First-principles data

At the LDA level, TaLaO₄ in No. 115 (remark: doubtful: it includes the strain energy of another functional's geometry) shows an enthalpy of formation of -3.26 eV per atom.

According to PBE, hexagonal FeLuO₃ in No. 185 (-0.8% strain applied along the [0001] axis) has a mean atomic volume of 12.0 Å^3/atom. Measurements on unstrained FeLuO3 (Pnma) find a volume of 10.94 Å³/atom (diffraction).

At the PBE level, InPd₂Ni in No. 216 (at 6 GPa) shows a mean atomic volume of 15.1 Å^3/atom.

At the PET-OMat-S (machine-learned potential) level, NiAg₆Co₅ in No. 156 shows a bulk modulus K of 124 GPa.

According to r2SCAN+rVV10, HgMg₅O₆ in No. 65 (at 5 GPa) has a near-Fermi-level density of states (DOS, window half-width ≈ 0.4 eV) of 0.015 states/eV per atom.

At the PET-OMat-S (machine-learned potential) level, GaSc₆YN₈ in No. 12 (remark: without LO-TO splitting) shows a maximum zone-center phonon frequency (no LO-TO splitting) of 624 cm⁻¹.

At the PBE+D3 level, AsF5 in I4/m (+1.6% biaxial strain in the (001) plane) (remark: doubtful: it relaxed to a cell whose proportions differ from the given one's by over 8%) shows an elastic strain energy of 1.486 meV/atom and a mean biaxial stress (tension positive) of 0.939 GPa.

At the PBE level, ordered PtNiGe₀.₅Si₁.₅ in No. 99 shows an enthalpy of formation of -0.40 eV per atom.

According to LDA, Ta₃ZrSi₄ in No. 25 (at 8 GPa) has a near-Fermi-level density of states (DOS, window half-width ≈ 0.2 eV) of 0.419 states/eV per atom.

At the MACE-MPA-0 (machine-learned potential) level, Cd8Se2Te3S3 in Pm shows a lowest ω_opt(Γ) (< 0 if imaginary) of 26.96 cm⁻¹.

According to MACE-MPA-0+D3(BJ) (machine-learned potential), ordered InAs₀.₈Sb₀.₂ in No. 119 (sheared by +1.5% between the [100] and [001] axes) has an elastic strain energy of 0.608 meV/atom and a τ_shear of 0.435 GPa.

At the LDA level, ordered Sn₀.₅Ge₀.₅S₁.₅Se₀.₅ in No. 1 (biaxial ε∥ = +1.5%, (001) plane) shows a mean atomic volume of 24.7 Å^3/atom.

According to PBE, VRuO₃ in No. 161 (remark: not the ground state) has a total magnetic moment per atom of 0.00 μB per atom.

At the PBE level, CuScSrS₃ in No. 63 shows a mass per unit volume of 3.982 g/cc, a mean nearest-neighbour (NN) spacing of 2.475 angstrom, an a of 3.842 angstrom, a unit-cell edge length b of 12.97 angstrom, a unit cell dimension c of 9.786 angstrom and an average distance from the Sc site to its 6 nearest neighbors of 2.633 angstrom. As measured, it has a = 3.834, b = 12.863, c = 9.727 Å (powder X-ray diffraction, on the paper's own axes).

According to PBE+U, CoCa₂As₂O₈ in No. 12 has an a of 11.57 angstrom, a unit-cell edge length b of 5.354 angstrom, a unit cell dimension c of 6.660 angstrom and a lattice parameter β (conventional cell) of 112.9 deg.

According to SevenNet-l3i5 (machine-learned potential), Hf₅C₂N₃ in No. 166 (biaxial ε∥ = -3%, (0001) plane) has an elastic strain energy of 33.43 meV/atom and a mean biaxial stress (tension positive) of -15.16 GPa.

At the PET-OMat-S (machine-learned potential) level, Ta2NbN3 in Pmm2 shows a VRH shear modulus G of 174.5 GPa and a Young's modulus (Voigt–Reuss–Hill average) of 438.4 GPa.

At the PBE level, sphalerite ZnTe (remark: without LO-TO splitting) shows a maximum zone-center phonon frequency (no LO-TO splitting) of 170 cm⁻¹. Experiment gives it a highest zone-centre phonon of 177 cm⁻¹ (zinc blende, single crystal, 300 K, off-resonance Raman).

According to PBE, pyrochlore Pb2Ta2O7 in Fd-3m (remark: doubtful: it includes the strain energy of another functional's geometry) has an enthalpy of formation of -2.31 eV per atom.

According to PBEsol, CoAl2 in P-3m1 (no spin) has a near-Fermi-level density of states (DOS, window half-width ≈ 0.4 eV) of 0.662 states/eV per atom.

According to PET-MAD-S 1.6+D3(BJ) (machine-learned potential), ordered AlTa₀.₅Nb₀.₅O₄ in No. 8 (-3% biaxial strain in (001), no Poisson relaxation) has an elastic strain energy of 28.99 meV/atom and a mean biaxial stress (tension positive) of -14.07 GPa.

At the PBE level, Ba2CuTlO5 in P4/mmm (+1% biaxial strain in the (001) plane) (remark: doubtful) shows a near-Fermi-level density of states (DOS, window half-width ≈ 0.2 eV) of 0.691 states/eV per atom.

According to BLYP, Nb₂ZrN₃ in No. 71 (biaxial ε∥ = -1.2%, (100) plane) has a calculated band gap Eg of 0.00 eV.

According to PET-OMAD-S (machine-learned potential), WIr3O8 in R-3 (-1.2% biaxial strain in the (0001) plane) has an elastic strain energy of 3.437 meV/atom and a mean biaxial stress (tension positive) of -5.239 GPa.

At the PBEsol level, ScTlS₂ in No. 194 (biaxial ε∥ = -1%, (0001) plane) shows a mean atomic volume of 21.9 Å^3/atom.

According to LDA, inverse perovskite InLa₃N (at 1 GPa) (remark: without LO-TO splitting) has a maximum zone-center phonon frequency (no LO-TO splitting) of 344 cm⁻¹.

According to PBE, NbTa₅N₃ in No. 8 has a mean atomic volume of 13.5 Å^3/atom.

According to r2SCAN, ordered Sc₀.₂₅In₀.₅Ga₀.₂₅N in No. 156 (remark: without LO-TO splitting) has a maximum zone-center phonon frequency (no LO-TO splitting) of 670 cm⁻¹.

At the PBE+D2 level, ZnSrH₂F₂ in No. 65 (remark: doubtful: it includes the strain energy of another functional's geometry) shows an enthalpy of formation of -1.54 eV per atom.

At the r2SCAN level, GeSn₂N₄ in No. 6 shows a CBM effective mass of 0.16 m₀.

At the PBE+D3(BJ) level, wurtzite CdS shows a mean atomic volume of 25.0 Å^3/atom. In experiments on it, the volume is 25.12 Å³/atom (diffraction).

At the PW91 level, Y₅GaN₆ in No. 187 shows a reciprocal of the direction-averaged inverse hole effective mass of 0.318 m₀.